DFT results

We ran SCAN on 9R-BaRuO3 in R-3m and found that its net spin moment is 0.13 μB per atom. In experiments on BaRuO3 (3C cubic perovskite, Pm-3m), the saturation moment per atom is 0.16 μB. We ran r2SCAN on Ag5IO6 (pentasilver orthoperiodate) in R-3c and found that its E_f is -0.29 eV per atom. When KBiSe2 in R-3m is calculated with RPBE, the E_f is -0.75 eV per atom. When PrB6 in Pm-3m is calculated with MS2 (remark: 4f levels left out), the computed band gap is 0.00 eV. When CsDyZnTe3 in Cmcm is calculated with vdW-DF3-opt2 (remark: 4f levels left out), the computed band gap is 1.26 eV. Experimentally, it has a band gap of 2.12 eV (approximate value). We ran PBE+D3 on pyrite-type ruthenium(IV) sulfide in Pa-3 and found that its volume is 14.6 Å³ per atom. When it is measured, the volume is 14.72 Å³/atom (diffraction). We ran rVV10 on argutite (germanium oxide) and found that its lattice parameter a is 4.501 Å and its lattice parameter c is 2.937 Å. Experimentally, GeO2 (P42/mnm) has a = 4.39, c = 2.86 Å (rutile). When Heusler Cu2NiSn is calculated with vdW-DF3-opt2, the E_f is 0.04 eV per atom. In experiments on Cu2NiSn (alloy, Fm-3m), the formation enthalpy is -56.39 kJ/mol (298 K, tin solution drop calorimetry).